Simulation summary

Formula & Space group & Case & Method & Remark & Result & measured \\
\hline
As3 Pd4 Sb1 Sr2 & P-4m2 & - & r²SCAN & - & volume 21 Å³/atom & - \\
Co12 Nb1 Ta1 Ti2 & P4/mmm & - & MS1 & - & density of states within about 0.4 eV of the Fermi level 0.635 states/eV per atom & - \\
Mn1 Ni1 Sn4 & P4/mmm & - & r²SCAN & not the ground state & density 7.620 g/cm³; mean distance to the nearest neighbour 2.817 Å; lattice constant a 3.162 Å; lattice constant c 12.82 Å; mean distance from the Sn site to its 5 nearest neighbours 2.852 Å & - \\
Be3 Hg3 Se1 Te5 & P3m1 & - & PET-OMAD-S (machine-learned potential) & - & formation energy -0.2 eV/atom & - \\
NaZn2AlSe4 & I-42m & - & r²SCAN & - & volume 24 Å³/atom & - \\
Ba2 Br3 I3 Pb1 & P-62c & - & HSE06 & - & formation energy -1.8 eV/atom & - \\
Ag1 Ca2 Pd2 & C2/c & - & r²SCAN & - & formation energy -0.6 eV/atom & - \\
Al6 As3 Ga1 P4 & R3m & +1.6% (0001) biaxial strain & r²SCAN & - & volume 22 Å³/atom & - \\
hcp Mg & P63/mmc & +2% biaxial strain in the (0001) plane & PET-OMat-S (machine-learned potential) & - & energy relative to the unstrained cell 3.563 meV/atom; mean in-plane stress, positive in tension 1.208 GPa & - \\
NaZrPO5 & C2/c & - & MACE-MPA-0 (machine-learned potential) & without LO-TO splitting & highest zone-center phonon frequency 1038 cm-1 & - \\
Nb1 W1 & Cmm2 & - & r²SCAN & - & density of states within about 0.2 eV of the Fermi level 0.673 states/eV per atom & - \\
Ge1 S4 Se6 Sn4 & P3m1 & uniaxial strain ∥ [0001]: +2.4% & r2SCAN+D3(BJ) & - & volume 25 Å³/atom & - \\
CsScMnI6 & P312 & - & PBEsol+DMFT & - & largest lasting moment of a d shell in the paramagnet 4.844 μB; largest instantaneous moment of a d shell 4.860 μB & - \\
Ga3 Zr2 & Cmcm & - & PBEsol & - & density 7.241 g/cm³; mean distance to the nearest neighbour 2.584 Å; lattice constant a 3.596 Å; lattice constant b 24.81 Å; lattice constant c 4.025 Å; mean distance from the Zr site to its first shell of neighbours 2.996 Å & - \\
LaLi3Al2 & P6/mmm & -0.5% uniaxial strain along [11-20] & PBEsol & doubtful: the cells may differ in a second way, such as a distortion that only some of them made, so their differences needn't come from the stated change & density of states within about 0.2 eV of the Fermi level 0.743 states/eV per atom & - \\
Pb2Sc2O5 & Pbam & at 6 GPa & r²SCAN & - & volume 14 Å³/atom & - \\
C5H5ClIP & P21/m & - & rVV10 & - & lowest optical phonon at the zone centre (negative if imaginary) 14.67 cm⁻¹ & - \\
K1 O3 Ru1 & Pm-3m & - & r²SCAN & - & Poisson's ratio (Hill average) 0.264; longitudinal speed of sound in a polycrystal 7.899 km/s; transverse speed of sound in a polycrystal 4.470 km/s; elastic Debye temperature 654.1 K & - \\
Mo3 Ti2 & R-3m & - & HSE06 & - & volume 16 Å³/atom & - \\
CrPt4Ni3 & I4/mmm & - & PBEsol & - & shear modulus (Hill average) 113.2 GPa; Young's modulus (Hill average) 295.1 GPa; elastic constant C11 372.2 GPa; elastic constant C12 212.3 GPa; elastic constant C13 192.3 GPa; elastic constant C33 330.4 GPa & - \\
RhPt8 & I4/mmm & +1.5% uniaxial strain along [001] & PBEsol & - & density of states within about 0.2 eV of the Fermi level 1.851 states/eV per atom; energy relative to the unstrained cell 1.930 meV/atom; uniaxial stress, positive in tension 2.701 GPa & - \\
caesium silver bismuth bromide double perovskite & - & +1% (111) biaxial strain & PBEsol & - & volume 35 Å³/atom & - \\
B4 Co2 Mn1 & Immm & parallel spins & LDA & - & net magnetic moment 0.2 μB/atom & - \\
Cl4 Ga1 Hg1 & P-1 & pressure: 1 GPa & HSE06+D3 & - & calculated smallest direct gap 4.045 eV & - \\
Co1 Rh1 Si1 Ti1 & Cmmm & pressure: 5 GPa & r²SCAN & - & density of states within about 0.4 eV of the Fermi level 0.592 states/eV per atom & - \\
Au3 Ca2 In2 Pd1 & P3m1 & pressure: 2 GPa & r²SCAN & - & change in volume -2.394 % & - \\
Al1 Co2 Ga2 & P-3m1 & constrained to the Co2AlSi2 lattice & MACE-MPA-0 (machine-learned potential) & - & elastic constant C44 54.54 GPa; Poisson's ratio (Hill average) 0.345; longitudinal speed of sound in a polycrystal 6.533 km/s; transverse speed of sound in a polycrystal 3.180 km/s; elastic Debye temperature 459.4 K & - \\
As2 Mn3 O8 & P-1 & - & r²SCAN & not the ground state & volume 13 Å³/atom & As2 Mn3 O8 (P21/c): volume = 13.09 Å³/atom (296 K, diffraction) \\
S5 Sn6 & C2/m & uniaxial strain ∥ [001]: +0.8% & r²SCAN & - & volume 25 Å³/atom & - \\
Hf4 S5 Se5 Ti1 & P3m1 & +2% (0001) biaxial strain & HSE06+D3(BJ) & - & calculated smallest direct gap 0.914 eV & - \\
N2 Ti1 W1 & P3m1 & uniaxial strain ∥ [1-100]: +0.8% & PBEsol & - & mean transverse strain -0.286 % & - \\
Mn2 Ru1 Sn1 & F-43m & up-up-down-down antiferromagnetic order & r²SCAN & doubtful & energy relative to the parallel start 34.87 meV per Mn atom & - \\